Simulation summary

When CsP4N7 [Pnma] is calculated with HSE06, the calculated band gap is 5.22 eV.
When tetragonal Ga5 Mn1 U1 [P4/mmm, tetragonal] is calculated with r2SCAN, the calculated band gap is 0.00 eV.
We ran HSE06 on trigonal Be2 H8 Na1 Pu1 [P$\bar{3}$, trigonal] and found that its calculated band gap is 1.97 eV.
When monoclinic C$_8$H$_8$Cl$_2$CoN$_2$S$_2$ [C2/c, monoclinic] is calculated with HSE06, the calculated band gap is 2.93 eV.
When Mg5Au [Cmmm] is calculated with r2SCAN, the calculated band gap is 0.00 eV.
We ran HSE06 on triclinic Al3 Ga1 O6 [P$\bar{1}$, triclinic] and found that its calculated band gap is 5.77 eV. Experiment gives Al3 Ga1 O6 (alloy, R-3c) a band gap of 7.88 eV (film, XPS energy-loss onset).
We ran r2SCAN+U on MnPo2O6 [P21/c] and found that its calculated band gap is 2.41 eV.
When orthorhombic Bi3 Ir1 O7 [Cmcm, orthorhombic] is calculated with HSE06, the calculated band gap is 0.00 eV.
When monoclinic Cs3 Pr2 Se6 Sm1 [C2/m, monoclinic] is calculated with HSE06 (remark: 4f levels left out), the calculated band gap is 2.57 eV.
When tetragonal Mg4 Mn1 S1 Te4 [I$\bar{4}$, tetragonal] is calculated with HSE06, the calculated band gap is 3.22 eV.
When rhombohedral F12 K6 Mn1 [R$\bar{3}$, rhombohedral] is calculated with HSE06, the calculated band gap is 0.00 eV.
When monoclinic Br6 Cd1 Pd1 Rb1 [C2, monoclinic] is calculated with HSE06, the calculated band gap is 1.62 eV.
We ran r2SCAN on trigonal C2 Cr1 Ga2 Nb3 [P3m1, trigonal] and found that its calculated band gap is 0.00 eV.
We ran r2SCAN on monoclinic Ca2 Ge2 Rh1 [C2/m, monoclinic] and found that its calculated band gap is 0.00 eV.
We ran r2SCAN+rVV10 on triclinic C$_{11}$H$_{14}$Cl$_2$N$_2$Sn [P$\bar{1}$, triclinic] and found that its calculated band gap is 2.82 eV.
We ran r2SCAN on tetragonal Au4 Ba1 Ge3 [P4/mmm, tetragonal] and found that its calculated band gap is 0.00 eV.